Simulation summary

## ZnHfN (space group I4/mmm, No. 139)
r²SCAN results
mass per unit volume: 9.69 g/cm^3
E_compound − E_competing phases: 309 meV/atom
cohesive energy per atom: 5.18 eV per atom
electronic DOS g(EF): 0.22 per eV per atom

## Zn3WO5 (space group P1)
r²SCAN results
theoretical band gap: 0.00 eV

## HfTi2N4 (space group Cmcm)
r²SCAN results
theoretical band gap: 0.00 eV

## Sc2TiO5 (space group C2/m)
r2SCAN+U results
mean atomic volume: 12.3 Å³ per atom

## Na3AlRu2Si2O12 (space group I41/acd, No. 142)
r²SCAN results
mass per unit volume: 4.17 g/cm^3
E_compound − E_competing phases: 61 meV/atom
cohesive energy per atom: 5.29 eV per atom

## ZnCrTiSe3S (space group Imm2, No. 44)
r2SCAN+rVV10 results
highest magnetic moment on any atom: 2.79 Bohr magnetons
saturation magnetic polarisation Js: 0.00 T
ferromagnetic stabilization energy relative to the lowest competing magnetic order: -24 meV per magnetic atom

## BiCo2MoO4NF2 (space group I4mm, No. 107)
r2SCAN+rVV10 results
mean atomic volume: 12.5 Å³ per atom

## TiTa2AgZnSn2Ge (space group Cm)
r²SCAN results
remark: the magnetic order is undecided
net spin moment: 0.01 μB per atom

## BaSbTe3 (space group P212121, No. 19)
HSEsol results
mean atomic volume: 34.6 Å³ per atom
measured: volume 35.51 Å³/atom (diffraction)

## P4S10 (phosphorus pentasulfide) (space group R3, No. 146)
TASK results
theoretical offset of the lowest direct gap above the band gap from the TASK meta-GGA: 0.03 eV

## Cr2Si5O12 (space group P1, No. 1)
r2SCAN+U results
mass per unit volume: 2.75 g/cm^3

## Al2O(P2O7) (space group Imm2)
r²SCAN results
mass per unit volume: 1.74 g/cm^3
E_compound − E_competing phases: 108 meV/atom
cohesive energy per atom: 5.81 eV per atom
measured: Al2O(P2O7) (berlinite, P3121): density 2.58 g/cm³

## LiNi (space group P-6m2)
GGA-PBEsol results
mean atomic volume: 10.9 Å³ per atom

## MnFe3O2(PO4)2 (space group P21/c)
r2SCAN+U results
mass per unit volume: 4.08 g/cm^3
E_compound − E_competing phases: 5 meV/atom

## YFeO2(AsO4) (space group P21/m, No. 11)
r2SCAN+U+rVV10 results
mass per unit volume: 4.95 g/cm^3
E_compound − E_competing phases: 239 meV/atom

## NbMn4Rh3 (space group P-6m2, No. 187)
r²SCAN results
incompressibility: 158 GPa

## TcCCl7 (space group P-1, No. 2)
r2SCAN+rVV10 results
mass per unit volume: 2.82 g/cm^3
E_compound − E_competing phases: 6 meV/atom
cohesive energy per atom: 3.32 eV per atom

## NbVAsP (space group P21/m, No. 11)
r²SCAN results
mass per unit volume: 6.44 g/cm^3
E_compound − E_competing phases: 59 meV/atom
cohesive energy per atom: 5.16 eV per atom
electronic DOS g(EF): 0.34 per eV per atom

## NbV2O6 (space group C2/m)
r2SCAN+U results
net spin moment: 0.00 μB per atom

## SnIr2O7 (space group P21/c, No. 14)
r2SCAN+rVV10 results
mean atomic volume: 11.0 Å³ per atom

## ScNbSe4 (space group C2/m)
r2SCAN+rVV10 results
net spin moment: 0.00 μB per atom

## LaSnTaO6 (space group P-1), no spin
r2SCAN+rVV10 results
mass per unit volume: 7.55 g/cm^3
cohesive energy per atom: 6.69 eV per atom

## AuZn (space group P213, No. 198)
r²SCAN results
shear modulus: 24 GPa
Young's modulus of elasticity: 67 GPa

## PtSnO (space group P21/c)
r2SCAN+rVV10 results
net spin moment: 0.00 μB per atom